| Compound | Space group | System | measured | Functional | Remark | Result |
|---|---|---|---|---|---|---|
| monoclinic TiMoGe₂Si₂ | #5 | - | - | optB86b-vdW | - | computed band gap 0.00 eV |
| monoclinic TiMoCN | #8 | -3.6% equibiaxial strain in (001) | - | PBE | - | density of states within about 0.4 eV of the Fermi level 0.348 states/eV per atom |
| InGa3Se2S2 | P3m1 | at 1 GPa | - | PBE+D3(BJ) | - | volume 23.6 Å³ per atom |
| In5Ga3Se5S3 | Pm | +2% biaxial strain in the (001) plane | - | HSE06@PBE | - | computed band gap 0.98 eV |
| orthorhombic PtFe₅ | #65 | - | - | MACE-MPA-0 (machine-learned potential) | - | shear modulus (Hill average) 74.15 GPa; Young's modulus (Hill average) 197.7 GPa |
| BSb | - | sheet, +1.2% biaxial strain in its plane | - | HSE06 | - | computed smallest direct gap 0.600 eV |
| GeOSe | P213 | - | - | PBE | - | volume 15.7 Å³ per atom |
| trigonal In₂Ga₃AlAs₆ | #156 | - | - | SevenNet-0+D3(BJ) (machine-learned potential) | - | volume 24.7 Å³ per atom |
| ScCu2GaO4 | P-3m1 | on the lattice of ScCu2InO4 | - | LDA | without LO-TO splitting | top optical phonon 701 cm⁻¹ |
| monoclinic Ga₄SbP₃As₂ | #8 | using the Ga₄AlP₃As₂ cell parameters | - | PBEsol | - | mean distance to the nearest neighbour 2.345 Å; mean distance from the Sb site to its 4 nearest neighbours 2.658 Å |
| ZnIn2GeO6 | R-3 | - | - | PBE | - | volume 11.6 Å³ per atom |
| rock-salt AlSb | Fm-3m | - | AlSb (zincblende, F-43m): formation enthalpy = -50.2 kJ/mol (300 K) | r2SCAN | - | energy of formation 0.04 eV per atom |
| HgIn | P-6m2 | - | - | LDA | - | density of states within about 0.2 eV of the Fermi level 0.381 states/eV per atom |
| Ta₂SiS₂ | - | two-dimensional (2D) nanosheet | - | MS2 | - | density of states within about 0.2 eV of the Fermi level 0.329 states/eV per atom |
| rhombohedral GeSi₃ | #160 | - | - | GFN1-xTB (tight binding) | - | volume 22.5 Å³ per atom |
| trigonal Si₂GeSn | #156 | +0.8% uniaxial deformation along [11-20] | - | PBE | - | density of states within about 0.2 eV of the Fermi level 0.048 states/eV per atom; energy relative to the unstrained cell 0.517 meV/atom; uniaxial stress, positive in tension 0.841 GPa |
| Cu5NiSn2 | Pmm2 | +0.8% uniaxial strain along [010] | - | r2SCAN | - | density of states within about 0.2 eV of the Fermi level 0.339 states/eV per atom |
| pyrochlore Lu₂Zr₂O₇ | - | - | - | r2SCAN | - | density 7.617 g/cm³; mean distance to the nearest neighbour 2.124 Å; lattice constant a 10.40 Å; mean distance from the Zr site to its 6 nearest neighbours 2.076 Å |
| orthorhombic K₃RbSeTe₄ | #44 | -1.5% equibiaxial strain in (001) | - | PBE | - | computed smallest direct gap 0.920 eV |
| trigonal HfO₂ | #164 | [11-20], [0001] shear strain component = +5.4% | unstrained HfO2 (phase not stated): electronic permittivity = 4 (from refractive index squared), refractive index = 2.122 (at 589 nm) | PBE+D3(BJ) | - | lowest optical phonon at the zone centre (negative if imaginary) 278.9 cm⁻¹; mean electronic relative permittivity 4.035; long-wavelength refractive index (mean over directions) 2.009 |
| orthorhombic Pb₃SnZr₂O₉ | #65 | - | - | r2SCAN | - | computed smallest direct gap 3.071 eV |
| monoclinic SnGe₇Pb₄ | #8 | - | - | PET-MAD-S 1.6 (machine-learned potential) | - | energy of formation 0.21 eV per atom |
| orthorhombic Ta₂O₅ | #65 | -1% uniaxial deformation along [010] | - | PBEsol | - | energy relative to the unstrained cell 1.179 meV/atom; uniaxial stress, positive in tension -2.761 GPa |
| hexagonal BaAgAs | #194 | -3% equibiaxial strain in (10-10) | - | MACE-MPA-0 (machine-learned potential) | - | energy relative to the unstrained cell 14.84 meV/atom; mean in-plane stress, positive in tension -2.980 GPa |
| cubic K₂BiNbO₆ | #225 | under 2 GPa | - | r2SCAN | doubtful | hole mass (harmonic mean over directions) 1.423 m_e |
| Sn2GePb5 | Pmm2 | - | - | PET-OMAD-S (machine-learned potential) | - | bulk modulus 34 GPa |
| K5NaS3 | P-62m | - | - | LDA | - | computed band gap 1.36 eV |
| orthorhombic PtNiGeSi | #26 | - | - | PBEsol | - | lattice constant a 3.516 Å; lattice constant b 5.894 Å; lattice constant c 5.414 Å; density 10.49 g/cm³; mean distance to the nearest neighbour 2.342 Å; shortest distance from Pt to its first shell of neighbours 2.357 Å |
| orthorhombic Ga₈PAs₆Sb | #25 | -2% equibiaxial strain in (001) | - | HSE06@PBE | - | computed smallest direct gap 1.134 eV |
| rhombohedral NbVC₂ | #166 | - | - | LDA | - | density of states within about 0.2 eV of the Fermi level 0.439 states/eV per atom; mean Fermi velocity 4.766 10⁵ m/s |
| tetragonal SrLaInO₄ | #107 | - | - | PBEsol | - | computed smallest direct gap 3.549 eV |
| wurtzite InN | - | - | C12 = 104 GPa (wurtzite, 300 K); InN (P63mc): C11 = 225 GPa (film, grazing-incidence inelastic x-ray scattering), C13 = 108 GPa (film, grazing-incidence inelastic x-ray scattering), C33 = 265 GPa (film, grazing-incidence inelastic x-ray scattering) | PBE+D3(BJ) | doubtful | shear modulus (Hill average) 52.35 GPa; Young's modulus (Hill average) 138.6 GPa; elastic constant C11 207.6 GPa; elastic constant C12 103.6 GPa; elastic constant C13 84.35 GPa; elastic constant C33 217.1 GPa |